DFT results

rhombohedral ordered Mg₀.₅Zn₀.₅Se in R3m (+1.5% (0001) biaxial strain) was studied in DFT (PBEsol), where its theoretical E_g equals 1.53 eV.
Within hybrid DFT (HSE06), rhombohedral ScSbSTe₂ in R3m (same cell size and shape as InSbSTe₂) is found to have a theoretical E_g of 1.39 eV.
Within DFT-LDA, In4S5Se in C2 (+1% uniaxial strain along [100]) is found to have a cell volume per atom of 22.0 Å³ per atom.
Within PBE+D3(BJ), trigonal HfSn₄S₁₀ in P3̄m1 is found to have a hole effective mass m_h* harmonically averaged over directions of 1.026 m_e.
When unstrained HgIn (R-3m) is measured, the band gap is 0 eV (a metal, no gap). Within LDA+SOC, rhombohedral HgIn in R3̄m (under biaxial strain of +2.4% in the (0001) plane, other dimensions fixed) is found to have a theoretical E_g of 0.00 eV.
AlBNP in P-6m2 was studied in mBJ, where its theoretical E_g equals 0.53 eV.
monoclinic Cu₂InGaO₄ in P2/m (uniaxial strain ∥ [100]: -1%) was studied in B3LYP, where its theoretical E_g^dir equals 2.672 eV.
Within PBE+D3(BJ), trigonal ordered SnS₀.₅Se₁.₅ in P3m1 (under biaxial strain of -2.25% in the (0001) plane, other dimensions fixed) is found to have a strain energy per atom of 11.68 meV/atom and an average in-plane stress (tensile positive) of -3.473 GPa.
When In (I4/mmm) is measured, the Poisson's ratio is 0.45 (polycrystal, ultrasonic pulse-echo), the longitudinal speed of sound is 2.46 km/s (298 K) and the transverse speed of sound is 0.91 km/s. hcp indium metal was studied in DFT (PBEsol), where its C13 equals 38.35 GPa, its C33 equals 62.89 GPa, its C44 equals 4.21 GPa, its ν_VRH equals 0.454, its isotropic aggregate V_P equals 2.560 km/s and its transverse wave speed c_T in a polycrystalline solid equals 0.743 km/s.
rhombohedral magnesium germanium nitride in R3m was studied in DFT (PBEsol) (remark: doubtful: the gap is so narrow that the bands may be inverted), where its hole effective mass m_h* harmonically averaged over directions equals 0.287 m_e.
Within DFT (PBEsol), tetragonal Pb₂CuTeO₆ in I4/m (-1% (001) biaxial strain) is found to have a largest on-site spin moment of 0.583 μB, a strain energy per atom of 1.650 meV/atom and an average in-plane stress (tensile positive) of -2.103 GPa.
In the lab, unstrained PbS (Fm-3m) shows a volume of 25.98 Å³/atom (200 K, diffraction). galena (lead monosulfide) in Fm3̄m (uniaxial strain ∥ [111]: +2.4%) was studied in SCAN, where its cell volume per atom equals 26.6 Å³ per atom.
cubic NiCd₃ in Pm3̄m (same cell size and shape as PdCd₃) was studied in DFT (PBE), where its N(E) within ~0.2 eV of E_F equals 0.426 states/eV per atom, its average Fermi velocity equals 8.803 10⁵ m/s and its largest on-site spin moment equals 0.000 μB.
Within DFT (PBEsol), cubic CrRu₂Al in Fm3̄m (same cell size and shape as CrFe₂Al) is found to have a N(E) within ~0.2 eV of E_F of 0.600 states/eV per atom, an average Fermi velocity of 2.751 10⁵ m/s, a spin polarisation in the vicinity of the Fermi level of 63.00 % and a largest on-site spin moment of 0.746 μB.
Within PBE+U, tetragonal CsRb₃Cr₂F₁₂ in P4̄m2 is found to have a ΔH_f of -2.98 eV per atom.
delta1-molybdenum mononitride was studied in DFT (PBEsol), where its N(E) within ~0.2 eV of E_F equals 0.549 states/eV per atom and its average Fermi velocity equals 6.210 10⁵ m/s.